NaTlFe₂S₄ [Cm] was studied in MS0 (remark: not the ground state; doubtful), where its volume equals 21.5 Å^3/atom.
Within DFT (LDA), Rb₃AuSeS [R3c] is found to have a volume of 34.4 Å^3/atom.
Within rVV10, HfTiSe₂Te₂ [P2/m] (+1% [010] uniaxial strain) is found to have a volume of 27.2 Å^3/atom.
YZrCo₃Al [R3m] was studied in DFT-r2SCAN, where its volume equals 15.0 Å^3/atom.
Within optB88-vdW, HfNi₅Al₄ [P4/mmm] is found to have a volume of 12.8 Å^3/atom.
CoPdGe₄ [R3̄m] was studied in r²SCAN+rVV10, where its volume equals 16.1 Å^3/atom.
Ni₂AuIn [P4/mmm] was studied in DFT-r2SCAN, where its volume equals 14.4 Å^3/atom.
Ga3AlP2Sb2 [P3m1] was studied in DFT-PBEsol, where its volume equals 24.3 Å^3/atom.
Zn₃Se₂Te [Imm2] (+3% equibiaxial strain in (001)) was studied in DFT-PBEsol, where its volume equals 24.6 Å^3/atom.
Within LAK, MgHfPtZn [F4̄3m] is found to have a volume of 17.3 Å^3/atom.
BIn₃N₃P [Amm2] was studied in r²SCAN+rVV10, where its volume equals 14.7 Å^3/atom.
Within DFT-HSE06, ZnGa₂SeS₃ [Cm] is found to have a volume of 21.9 Å^3/atom.
N [P4₂/mnm] (at a pressure of 2 GPa) was studied in r²SCAN+D3(BJ) (remark: doubtful: two programs disagree under rVV10), where its volume equals 16.0 Å^3/atom.
Within HISS, MgZrIrMn [F4̄3m] is found to have a volume of 17.1 Å^3/atom.
Within DFT-PBEsol, ScAu4Zn [P-1] is found to have a volume of 17.0 Å^3/atom.
Within MS-PBEl, Cs₃Ag₂I [P4/mmm] is found to have a volume of 52.0 Å^3/atom.
Experimentally, unstrained Te (P3121) has a volume of 34.00 Å³/atom (diffraction). Within DFT-PBEsol, Te [P3121] (-0.5% uniaxial strain along [0001]) (remark: doubtful: it relaxed to a cell whose proportions differ from the given one's by over 8%) is found to have a volume of 32.1 Å^3/atom.
Within DFT-r2SCAN, V₉Ti₂Re [Cmmm] is found to have a volume of 13.9 Å^3/atom.
Within PET-OMat-S (machine-learned potential), Ga₄AlN₂As₃ [R3m] is found to have a volume of 18.6 Å^3/atom.
Within SevenNet-l3i5 (machine-learned potential), Cd₂AlNO₂ [Cmc2₁] is found to have a volume of 14.4 Å^3/atom.
When SrO (Fm-3m) at ambient pressure is measured, the volume is 17.01 Å³/atom (diffraction). Within rigid-ion Morse (force field), rock-salt SrO [Fm3̄m] (at a pressure of 16 GPa) is found to have a volume of 14.7 Å^3/atom.
AgInSe₂O₈ [C2/m] was studied in DFT-r2SCAN, where its volume equals 14.6 Å^3/atom.
AgAs₂F₁₂ [P1̄] was studied in HSE06+D3(BJ), where its volume equals 13.7 Å^3/atom.
Within DFT-r2SCAN, CsK₂Br₃ [P3̄m1] is found to have a volume of 40.0 Å^3/atom.
VW₂C₂N [Amm2] was studied in HISS, where its volume equals 9.6 Å^3/atom.
Al₂BP₃ [Imm2] (+2.25% equibiaxial strain in (001)) was studied in MACE-MPA-0 (machine-learned potential), where its volume equals 18.0 Å^3/atom.
Within AM05, 211 MAX phase Nb₂AlC is found to have a volume of 14.3 Å^3/atom.
Within SCAN, ordered MoSi₀.₅Ge₁.₅ [Amm2] is found to have a volume of 14.5 Å^3/atom.
Within Stillinger-Weber (force field), ordered ZnSe₀.₂Te₀.₈ [I4̄m2] is found to have a volume of 27.2 Å^3/atom.
Within r²SCAN+rVV10, Y₃AlN [Pm3̄m] is found to have a volume of 21.5 Å^3/atom.
Within DFT-r2SCAN, LiAlSe₂ [P3̄m1] is found to have a volume of 18.6 Å^3/atom.
Hf3Ti2In [Cmmm] (at 6 GPa) was studied in DFT-HSE06, where its volume equals 19.6 Å^3/atom.